{"compound": "CdZnAsBr", "space_group": "R3m", "method": "PBEsol+D3", "computed energy band gap [eV]": 0.00}
{"compound": "Pd3Bi2Se2", "space_group": "C2/m", "system": "+2% biaxial strain in the (100) plane", "measured": "unstrained Pd3Bi2Se2 (C2/m): band gap = 0 eV (a metal, no gap)", "method": "PBE", "computed energy band gap [eV]": 0.00}
{"compound": "InAl3N4", "space_group": "Cm", "method": "PBE0", "computed energy band gap [eV]": 4.43}
{"compound": "ZrSiC2", "space_group": "P3m1", "method": "HSE06@PBE", "computed energy band gap [eV]": 1.29}
{"compound": "In2PN", "space_group": "P3m1", "system": "under an applied pressure of 3 GPa", "method": "PBE", "computed energy band gap [eV]": 0.00}
{"compound": "lithium scandium tetrafluoride (LiScF4)", "space_group": "R-3m", "system": "[0001], [1-100] shear strain component = +1.5%", "method": "LAK", "computed energy band gap [eV]": 6.70}
{"compound": "barium carbonate (BaCO3)", "space_group": "C2/m", "method": "LDA", "computed energy band gap [eV]": 4.18}
{"compound": "ordered In0.75Ga0.25P", "space_group": "P-43m", "measured": "In0.75Ga0.25P (P63mc): band gap = 1.6 eV (nanostructure, 10 K, photoluminescence assigned to band-to-band emission)", "method": "revPBE+D3(BJ)", "computed energy band gap [eV]": 0.90}
{"compound": "W2MnFe", "space_group": "P4/mmm", "method": "PBE", "computed energy band gap [eV]": 0.00}
{"compound": "TiSi7C8", "space_group": "P3m1", "system": "(0001)-plane biaxial strain: -4.5%, cell clamped out of plane", "method": "LDA", "computed energy band gap [eV]": 0.44}
{"compound": "W2S3Se", "space_group": "P3m1", "system": "at 1.5 GPa", "method": "PBEsol", "computed energy band gap [eV]": 0.68}
{"compound": "ordered Ge1.5Si1.5N4", "space_group": "Pm", "method": "PBE", "computed energy band gap [eV]": 3.11}